compound & symmetry & case & functional & remark & result & measured \\
\hline
Fe2Co3Ga & P-3m1 & (0001) surface & r2SCAN & - & surface energy per unit area 2.63 J/m^2 & - \\
Na2O & Fm-3m & - & r²SCAN+U, at 300 K with vibrations & - & vibrationally corrected r²SCAN+U equilibrium volume at room temperature 14.25 Å3/atom & volume = 14.25 Å³/atom (diffraction) \\
alpha-Al2O3 & No. 167 & - & r2SCAN & - & lattice thermal conductivity along the most conductive direction at room temperature (BTE, r2SCAN) 38.14 W/m·K & - \\
copper beryllium gallium selenide (CuBeGaSe3) & No. 8 & - & r²SCAN+rVV10 & - & lattice thermal conductivity along the most conductive direction at room temperature (BTE, r2SCAN) 13.06 W/m·K & - \\
lanthanum bismuth oxide (La3BiO7) & No. 63 & - & r2SCAN & - & ε_∞ (r2SCAN) 4.58 & - \\
SrSn(PO4)2 & C2/c & - & HSE06 & - & theoretical E_g (direct) 6.04 eV; theoretical band gap with SOC 5.83 eV & SrSn(PO4)2 (phase not stated): optical gap = 3.76 eV (UV absorption edge, UV-Vis absorption) \\
calcium silver sulfide (CaAg2S2) & No. 164 & - & perturbation theory (r²SCAN) & - & high-frequency dielectric constant used as input to AMSET 6.5 & - \\
lithium arsenide (Li3As) & No. 194 & temperature: 300 & Boltzmann equation in the hybrid HSE06 & - & direction-averaged lattice thermal conductivity κ_lat at room temperature from the HSE06 phonon BTE 3.38 W/m·K; smallest principal value of the HSE06 BTE lattice thermal conductivity tensor at room temperature 3.30 W/m·K; κ_L anisotropy (max/min) at room temperature from the HSE06 phonon BTE 1.04; mean relative phonon linewidth at room temperature (BTE, HSE06) 6.57 %; relative coherence contribution to the lattice thermal conductivity at room temperature (BTE, HSE06) 10.47 % & - \\
Mg2ZrIn3 intermetallic & No. 65 & - & linear response in r²SCAN & - & electron-phonon coupling parameter λ_el-ph 0.238 & - \\
Cs2NdP5O15 & No. 9 & - & an optimally tuned hybrid (PBE-based) & 4f levels left out & excess of the minimum direct energy gap over E_g as predicted by the optimally tuned hybrid 0.06 eV; optimally tuned α_SR 37.4 %; Wannier function spread (tuning orbital) 1.01 Å² & - \\
corundum-type Ga2O3 & - & - & r2SCAN & - & lattice contribution to the thermal conductivity along a at room temperature (Boltzmann transport, r2SCAN functional) 14.13 W/m·K; phonon thermal conductivity along b at room temperature from r²SCAN Boltzmann transport calculations 14.13 W/m·K; lattice thermal conductivity along the c axis at room temperature (BTE, r2SCAN) 16.86 W/m·K; Λ_50 at room temperature (phonon BTE, r2SCAN) 56.7 nm; Tr(κ_L)/3 of the isotopically pure material at room temperature (BTE, r2SCAN functional) 15.16 W/m·K; four-phonon scattering fraction for heat-carrying modes at room temperature from the Boltzmann transport equation with r2SCAN 5.0 % & Ga2O3 (β, C2/m): thermal conductivity = 21 W/(m K) \\
pyrochlore Lu2Ti2O7 & No. 227 & - & DD-r²SCANH with spin-orbit coupling & - & theoretical electronic band gap 4.76 eV & - \\